DFT results

PET-OMAD-S (machine-learned potential) run on Y3PAs2 (space group I4/mmm) finished: isotropic shear modulus μ (Hill approximation) = 50.43 GPa, Young's modulus (Voigt–Reuss–Hill average) = 125.8 GPa, elastic stiffness constant C11 = 146.7 GPa, elastic stiffness constant C12 = 76.49 GPa, elastic stiffness constant C13 = 25.36 GPa, elastic stiffness constant C33 = 199.5 GPa
PET-OMat-S (machine-learned potential) run on Pt2Cu3Ag3 (space group R-3m), 1 + 1 superlattice finished: isotropic shear modulus μ (Hill approximation) = 43.83 GPa, Young's modulus (Voigt–Reuss–Hill average) = 119.0 GPa, Poisson's ratio (Voigt–Reuss–Hill average) = 0.357, polycrystalline longitudinal sound velocity = 3.980 km s⁻¹, polycrystalline transverse sound velocity = 1.875 km s⁻¹, elastic Debye temperature θD = 254.4 K
PET-OMat-S (machine-learned potential) run on ordered Pd2Al1.5Ga1.5 (space group P2/c), 2 + 2 superlattice finished: isotropic shear modulus μ (Hill approximation) = 44.77 GPa, Young's modulus (Voigt–Reuss–Hill average) = 118.4 GPa, Poisson's ratio (Voigt–Reuss–Hill average) = 0.323, polycrystalline longitudinal sound velocity = 4.887 km s⁻¹, polycrystalline transverse sound velocity = 2.501 km s⁻¹, elastic Debye temperature θD = 326.9 K
Stillinger-Weber (force field) run on ordered Hg0.75Zn0.25Se0.5Te0.5 (space group P3m1) finished: isotropic shear modulus μ (Hill approximation) = 18.04 GPa, Young's modulus (Voigt–Reuss–Hill average) = 48.25 GPa, elastic stiffness constant C11 = 72.88 GPa, elastic stiffness constant C12 = 37.94 GPa, elastic stiffness constant C13 = 35.68 GPa, elastic stiffness constant C33 = 81.57 GPa
SevenNet-l3i5 (machine-learned potential) run on Hf3Zr3Pt4Ni2 (space group Pm), 1 + 1 superlattice finished: isotropic shear modulus μ (Hill approximation) = 27.21 GPa, Young's modulus (Voigt–Reuss–Hill average) = 76.94 GPa, max. Γ phonon freq. (computed cell) = 184.0 cm-1, Poisson's ratio (Voigt–Reuss–Hill average) = 0.414, polycrystalline longitudinal sound velocity = 3.789 km s⁻¹, polycrystalline transverse sound velocity = 1.452 km s⁻¹
MACE-MPA-0 (machine-learned potential) run on ordered Ba0.5Sr0.5MgCoGa2 (space group P4/mmm), 1 + 1 superlattice finished: isotropic shear modulus μ (Hill approximation) = 35.25 GPa, Young's modulus (Voigt–Reuss–Hill average) = 87.50 GPa, elastic stiffness constant C11 = 155.4 GPa, elastic stiffness constant C12 = 11.83 GPa, elastic stiffness constant C13 = 11.56 GPa, elastic stiffness constant C33 = 128.3 GPa
EAM (force field) run on Co3Ni (space group C2/m) finished: isotropic shear modulus μ (Hill approximation) = 66.20 GPa, Young's modulus (Voigt–Reuss–Hill average) = 176.6 GPa, Poisson's ratio (Voigt–Reuss–Hill average) = 0.334, polycrystalline longitudinal sound velocity = 5.487 km s⁻¹, polycrystalline transverse sound velocity = 2.742 km s⁻¹, elastic Debye temperature θD = 410.5 K
MACE-MPA-0 (machine-learned potential) run on fluorite-type platinum dialuminide finished: isotropic shear modulus μ (Hill approximation) = 36.96 GPa, Young's modulus (Voigt–Reuss–Hill average) = 100.3 GPa, elastic stiffness constant C11 = 152.6 GPa, elastic stiffness constant C12 = 99.71 GPa, elastic stiffness constant C44 = 46.23 GPa, Poisson's ratio (Voigt–Reuss–Hill average) = 0.357
PET-OMat-S (machine-learned potential) run on Ti4GaCuZn6 (space group P2/m), 1 + 1 superlattice finished: isotropic shear modulus μ (Hill approximation) = 63.87 GPa, Young's modulus (Voigt–Reuss–Hill average) = 158.6 GPa, Poisson's ratio (Voigt–Reuss–Hill average) = 0.241, polycrystalline longitudinal sound velocity = 5.338 km s⁻¹, polycrystalline transverse sound velocity = 3.116 km s⁻¹, elastic Debye temperature θD = 416.4 K
PET-OMat-S (machine-learned potential) run on Y2Pt4PbGe (space group P-6m2), 2 + 2 superlattice finished: isotropic shear modulus μ (Hill approximation) = 31.17 GPa, Young's modulus (Voigt–Reuss–Hill average) = 85.93 GPa, Poisson's ratio (Voigt–Reuss–Hill average) = 0.378, polycrystalline longitudinal sound velocity = 3.549 km s⁻¹, polycrystalline transverse sound velocity = 1.570 km s⁻¹, elastic Debye temperature θD = 193.3 K
MACE-MPA-0 (machine-learned potential) run on FePd2Cu (space group P4/mmm) finished: isotropic shear modulus μ (Hill approximation) = 59.04 GPa, Young's modulus (Voigt–Reuss–Hill average) = 157.6 GPa, elastic stiffness constant C11 = 232.1 GPa, elastic stiffness constant C12 = 86.85 GPa, elastic stiffness constant C13 = 147.7 GPa, elastic stiffness constant C33 = 214.2 GPa
PET-OMAD-S (machine-learned potential) run on aluminum antimonide (AlSb) (space group P6_3/mmc) finished: isotropic shear modulus μ (Hill approximation) = 17.15 GPa, Young's modulus (Voigt–Reuss–Hill average) = 47.40 GPa, elastic stiffness constant C11 = 94.26 GPa, elastic stiffness constant C12 = 65.59 GPa, elastic stiffness constant C13 = 46.13 GPa, elastic stiffness constant C33 = 97.16 GPa; vs measured: AlSb (F-43m): shear modulus = 31.9 GPa; AlSb (zincblende, F-43m): Young's modulus = 79.4 GPa (isotropic polycrystal average)
PET-OMat-S (machine-learned potential) run on HfTiNb4 (space group C2/m), 2 + 2 superlattice finished: isotropic shear modulus μ (Hill approximation) = 24.11 GPa, Young's modulus (Voigt–Reuss–Hill average) = 68.23 GPa, Poisson's ratio (Voigt–Reuss–Hill average) = 0.415, polycrystalline longitudinal sound velocity = 4.334 km s⁻¹, polycrystalline transverse sound velocity = 1.654 km s⁻¹, elastic Debye temperature θD = 210.2 K
MACE-MPA-0 (machine-learned potential) run on Y2RuZnB (space group P4/mmm) finished: isotropic shear modulus μ (Hill approximation) = 30.10 GPa, Young's modulus (Voigt–Reuss–Hill average) = 79.96 GPa, elastic stiffness constant C11 = 137.8 GPa, elastic stiffness constant C12 = 35.19 GPa, elastic stiffness constant C13 = 32.09 GPa, elastic stiffness constant C33 = 242.9 GPa
PET-OMat-S (machine-learned potential) run on Ti6NiPt (space group Pm-3), 1 + 1 superlattice finished: isotropic shear modulus μ (Hill approximation) = 51.58 GPa, Young's modulus (Voigt–Reuss–Hill average) = 137.8 GPa, max. Γ phonon freq. (computed cell) = 313.6 cm-1, Poisson's ratio (Voigt–Reuss–Hill average) = 0.336, polycrystalline longitudinal sound velocity = 5.378 km s⁻¹, polycrystalline transverse sound velocity = 2.674 km s⁻¹
PBEsol run on NaAgCdSe2 (space group P3m1) finished: isotropic shear modulus μ (Hill approximation) = 13.03 GPa, Young's modulus (Voigt–Reuss–Hill average) = 34.61 GPa, elastic stiffness constant C11 = 65.41 GPa, elastic stiffness constant C12 = 33.11 GPa, elastic stiffness constant C13 = 18.69 GPa, elastic stiffness constant C33 = 43.16 GPa